First-principles data

At the PBEsol level, Ag2 Au1 La2 Pd4 Pt3 (space group Pm) shows an atomic volume of 18 Å³/atom.
According to LDA, Ge1 Hf1 O4 (space group Pmmm) has an atomic volume of 11 Å³/atom. Experiment gives Ge1 Hf1 O4 (I41/a) a volume of 10.34 Å³/atom (diffraction).
According to PBEsol, L12 NbRu3 (space group Pm-3m) (-2.4% biaxial strain in the (111) plane) has an atomic volume of 14 Å³/atom.
According to PBEsol, tetragonal BaO2 has an atomic volume of 16 Å³/atom. Experiment gives it a volume of 16.33 Å³/atom (diffraction).
At the PET-OMat-S (machine-learned potential) level, Al2 Cu1 Ni1 Pt1 (space group Cm) shows an atomic volume of 15 Å³/atom.
According to PBEsol, Mg2 O4 Zr1 (space group C2/m) has an atomic volume of 13 Å³/atom.
According to PBEsol, vacancy-ordered double perovskite Cs2HfBr6 (space group Fm-3m) (started as I4/m) has an atomic volume of 35 Å³/atom.
According to PBEsol, Cd1 Hg2 S2 Se1 (space group C2) has an atomic volume of 24 Å³/atom.
At the PBEsol level, Ga1 In3 P3 Sb1 (space group R3m) (+3% uniaxial strain along [1-100]) shows an atomic volume of 26 Å³/atom.
At the PET-OMAD-S+D3(BJ) (machine-learned potential) level, C2 Hg1 N2 (space group I-42d) (at 0.5 GPa) shows an atomic volume of 19 Å³/atom. As measured, C2 Hg1 N2 (I-42d) at ambient pressure has a volume of 20.90 Å³/atom (diffraction).
According to r2SCAN, La3 Sn1 (space group Pm-3m) has an atomic volume of 32 Å³/atom. Measurements on it find a volume of 33.65 Å³/atom (diffraction).
According to r2SCAN+rVV10, Ta5 Ti1 (space group C2/m) has an atomic volume of 18 Å³/atom.